With r2SCAN meta-GGA, we obtain for CuFe2CrS5 (space group Pnma) a site magnetic moment (max.) of 3.32 Bohr magnetons, a magnetisation μ_0M of 0.00 T and an E(lowest non-FM order) − E(FM) of -277 meV per magnetic atom. Calculations on FePt2Cu (space group #139) with r2SCAN meta-GGA yield a site magnetic moment (max.) of 3.44 Bohr magnetons, a magnetisation μ_0M of 0.86 T, an abs((N_↑ − N_↓)/(N_↑ + N_↓)) at E_F of 30 % and an E(lowest non-FM order) − E(FM) of 109.3 meV per magnetic atom. Calculations on MnTi2O4 (space group #76) with r2SCAN+U+rVV10 yield a site magnetic moment (max.) of 4.00 Bohr magnetons, a magnetisation μ_0M of 0.43 T and an E(lowest non-FM order) − E(FM) of -24 meV per magnetic atom. With r2SCAN meta-GGA, we obtain for KRu(PO4)2 (space group #12) a site magnetic moment (max.) of 1.46 Bohr magnetons, a magnetisation μ_0M of 0.00 T and an E(lowest non-FM order) − E(FM) of -64 meV per magnetic atom. With r2SCAN meta-GGA, we obtain for CePt2Sn2 (space group P21/m) (remark: the magnetic order is undecided) a site magnetic moment (max.) of 1.02 Bohr magnetons, a magnetisation μ_0M of 0.11 T, an abs((N_↑ − N_↓)/(N_↑ + N_↓)) at E_F of 15 % and an E(lowest non-FM order) − E(FM) of 0.0 meV per magnetic atom. With r2SCAN+U, we obtain for CrRuCl6 (space group #162) (remark: the magnetic order is undecided) a site magnetic moment (max.) of 2.73 Bohr magnetons, a magnetisation μ_0M of 0.00 T and an E(lowest non-FM order) − E(FM) of 0.0 meV per magnetic atom. With DFT (PBE), we obtain for UW4C4 (space group #87) a site magnetic moment (max.) of 0.88 Bohr magnetons, a magnetisation μ_0M of 0.12 T, an abs((N_↑ − N_↓)/(N_↑ + N_↓)) at E_F of 20 % and an E(lowest non-FM order) − E(FM) of 2 meV per magnetic atom. With r2SCAN+U, we obtain for FeGaO3 (space group #33) a site magnetic moment (max.) of 3.93 Bohr magnetons, a magnetisation μ_0M of 0.00 T and an E(lowest non-FM order) − E(FM) of -116.2 meV per magnetic atom. In experiments on FeGaO3 (Pc2_1n, Pna21), the ordered moment is 3.9 μB (for Fe, Fe1 site). In experiments on FeGaO3 (orthorhombic Pc2_1n, Pna21), the saturation moment per atom is 0.09 μB (ceramic, 5 K, vibrating sample magnetometry).